- Fe2P-type Pt2Ge (P-62m): PET-OMat-S (machine-learned potential) volume 15.9 Å³/atom
- Pd$_3$Al (R$\bar{3}$m): HSE06 hybrid DFT volume 14.5 Å³/atom
- Al$_3$AsSb$_2$ (I$\bar{4}$m2): PET-OMat-S+D3(BJ) (machine-learned potential) lowest optical phonon at the zone centre (negative if imaginary) 59.90 cm⁻¹, mean lattice thermal conductivity at 300 K 28.48 W/(m K), lattice thermal conductivity across the c axis at 300 K 31.37 W/(m K), mean lattice thermal conductivity at 300 K with a single isotope of each element 28.93 W/(m K)
- H$_4$SnNBr$_3$ (R3): DFT (PBEsol) lowest optical phonon at the zone centre (negative if imaginary) 45.81 cm⁻¹, mean electronic relative permittivity 5.025, long-wavelength refractive index (mean over directions) 2.242
- Ta$_2$Ni$_4$AlGe$_5$ (I4/mmm): r2SCAN meta-GGA volume 13.7 Å³/atom
- ZrSn$_3$O$_8$ (Pmmm): DFT (PBEsol) bulk modulus 195 GPa
- SrMg2PtCd (I4mm): r2SCAN meta-GGA resistivity from phonons at 300 K (in the basal plane) 14.92 μΩ cm, resistivity from phonons at 300 K (along c) 13.95 μΩ cm, electron-phonon coupling constant λ 0.324, electrons' mean free path at 300 K 10.82 nm
- PbCd$_2$Se$_2$S (Cm): MS1 (remark: doubtful) mean electron mass 0.45 m_e
- geikielite (magnesium titanium trioxide) (R$\bar{3}$), under biaxial strain of +3% in the (11$\bar{2}$0) plane, other dimensions fixed: BEEF-vdW energy relative to the unstrained cell 18.83 meV/atom, mean in-plane stress, positive in tension 9.208 GPa
- ordered SnS$_{0.5}$Se$_{0.5}$ (C2/m): r2SCAN+rVV10+SOC volume 25.4 Å³/atom
- KCoO$_2$ (P4/nmm), -2% (001) biaxial strain: PET-OMat-S (machine-learned potential) (remark: not the ground state) volume 14.6 Å³/atom; vs measured: unstrained KCoO2 (P4/nmm): volume 14.36 Å³/atom (diffraction)
- Sr$_2$Au (Pnnm): DFT-LDA computed band gap 0.00 eV
- BaTlO$_6$I (P312): OFR2 (remark: doubtful) hole mass (harmonic mean over directions) 5.442 m_e
- ordered ZnS$_{0.5}$Se$_{0.25}$Te$_{0.25}$ (R3m): DFT-LDA volume 21.5 Å³/atom
- FeMoAl (P-3m1): WC (remark: not the ground state; doubtful: it includes the strain energy of another functional's geometry) energy of mixing from Fe2Al and Mo2Al in the P-3m1 structure 97.00 meV/atom
- Mg2Cd3S5 (Imm2): DFT (PBEsol) energy of formation -0.95 eV/atom
- Ag$_4$TiTe$_2$S$_2$ (C2): r2SCAN meta-GGA energy of formation -0.46 eV/atom
- ZnCd$_2$STe$_2$ (P3m1): DFT (PBEsol) density 5.516 g/cm³, mean distance to the nearest neighbour 2.615 Å, lattice constant a 4.316 Å, lattice constant c 10.78 Å, mean distance from the Zn site to its 4 nearest neighbours 2.567 Å
- Ga$_2$AlB$_2$Sb$_5$ (Cm): r2SCAN meta-GGA mean distance from the Sb site to its first shell of neighbours 2.471 Å
- Nb1 O10 P2 Sb1 (P4mm): r2SCAN meta-GGA density 4.441 g/cm³, mean distance to the nearest neighbour 1.626 Å, lattice constant a 6.441 Å, lattice constant c 3.935 Å, mean distance from Nb to its 5 nearest neighbours 1.939 Å, mean distance from Sb to its 5 nearest neighbours 1.976 Å
- TiNb$_5$ (Cmmm), under 10 GPa: HSE03 volume 16.8 Å³/atom
- Ta$_2$In (I4/mmm), using the V$_2$In cell parameters: DFT (PBEsol) (remark: without LO-TO splitting) top optical phonon 235 cm-1
- Ca$_4$NAsTe (Cmcm): PET-OMAD-S (machine-learned potential) energy of formation -1.31 eV/atom
- KLuO$_2$ (P6$_3$/mmc): DFT (PBEsol) energy of formation -2.81 eV/atom